MACE-MPA-0 (machine-learned potential) predicts that substitutional vanadium on the W site in C11b tungsten disilicide (-1.2% biaxial strain in the (001) plane, 1/9 doping) has a substitutional energy of -0.33 eV. PBEsol predicts that WC-type NbN [P-6m2] has a lattice parameter a of 2.934 angstrom, a unit-cell parameter c of 2.856 angstrom, a density of 8.339 g/cc, a mean nearest-neighbour (NN) spacing of 2.215 angstrom and a minimum nearest-neighbour distance of 2.215 angstrom. As measured, it has a = 2.95 Å (WC type, Nb-rich limit of homogeneity range). As measured, NbN (hexagonal) has a density of 8.4 g/cm³. PBE gives GePb2 [I-4m2] a V/N of 36.9 Å^3/atom. WC gives the (1 1 0) face of AgMg2Li [Fm-3m, cubic] (9.4 Å thick) a near-Fermi-level density of states (DOS, window half-width ≈ 0.2 eV) of 0.436 states/eV per atom. PBEsol predicts that ditantalum silicide [I4/mcm, tetragonal] has a lattice parameter a of 6.144 angstrom, a unit-cell parameter c of 5.044 angstrom, a density of 13.61 g/cc, a mean nearest-neighbour (NN) spacing of 2.589 angstrom and a minimum nearest-neighbour distance of 2.522 angstrom. Measurements on it find a = 6.157, c = 5.04 Å (CuAl2 type) and a density of 13.54 g/cm³ (tetragonal, theoretical density). PBE predicts that the (0001) face of ilmenite-type magnesium metastannate [R-3, rhombohedral] (9.3 Å thick) has an IP of 5.96 eV. MACE-MPA-0 (machine-learned potential) gives molybdenum mononitride [P63/mmc, hexagonal] a V/N of 9.9 Å^3/atom. Experimentally, MoN (P63mc) has a volume of 10.01 Å³/atom (diffraction). PET-OMAD-S+D3(BJ) (machine-learned potential) predicts that substitutional Se on the S site (site 2 of 3) in Sb2STe2 [P3m1, trigonal] (1/9 substitution) has a substitutional energy of 0.11 eV. HSE06@PBE predicts that the (11-20) face of zinc silicon nitride [R3m, rhombohedral] (4.5 Å thick) has a calculated bandgap energy of 2.36 eV. PBE gives the (11-20) face of Sn2AuNi [P-3m1, trigonal] (6.3 Å thick) a mean nearest-neighbour (NN) spacing of 2.606 angstrom, a distance between the top and bottom atomic planes of the slab of 4.137 angstrom and a minimum nearest-neighbour distance of 2.555 angstrom. MACE-MPA-0 (machine-learned potential) gives RbH2ZnOI3 [Cc, monoclinic] a bulk modulus of 7 GPa. PBEsol gives substitutional Mg on the Al site (site 1 of 2) in AlGa2As3 [P1, triclinic] (1/4 substitution) a lattice parameter a of 4.039 angstrom, a b of 6.957 angstrom, a unit-cell parameter c of 10.71 angstrom, an average distance from the impurity site to the 4 nearest atoms of 2.545 angstrom and a ΔV_atom/V_atom of 1.146 %.